AgAuAlGaSe4 [I-4] | HISS+SOC | mean atomic volume: 24.3 Å3/atom
CoTe5 [P2/m], at 1 GPa | PET-OMat-S (machine-learned potential) (remark: doubtful) | mean atomic volume: 28.8 Å3/atom
In2Al3N2Sb3 [R3m] | PET-OMat-S (machine-learned potential) | mean atomic volume: 23.4 Å3/atom
monoclinic Si2STeSe2 [No. 8] | HSE06+D3 | mean atomic volume: 31.6 Å3/atom
monoclinic K2CdThTe4 [No. 10] | DFT-r2SCAN | mean atomic volume: 36.6 Å3/atom
fluorite-type nickel disilicide | optB86b-vdW | mean atomic volume: 13.3 Å3/atom; vs experiment: volume = 13.17 Å³/atom (diffraction)
AgSn2Sb [R-3m] | DFT (LDA) | mean atomic volume: 24.7 Å3/atom
Sn4S7Se [R3m], at 4.5 GPa | DFT-PBEsol | mean atomic volume: 21.5 Å3/atom
monoclinic Al4Ga2N3P3 [No. 8] | r2SCAN+D3(BJ) | mean atomic volume: 15.0 Å3/atom
tetragonal CaPt3B [No. 99] | DFT-PBEsol | mean atomic volume: 15.4 Å3/atom
orthorhombic Y2GaSi2 [No. 71] | DFT-HSE06 | mean atomic volume: 20.3 Å3/atom
tetragonal MnCoZn4 [No. 123], uniaxial strain ∥ [100]: -1% | PET-OMat-S (machine-learned potential) | mean atomic volume: 13.4 Å3/atom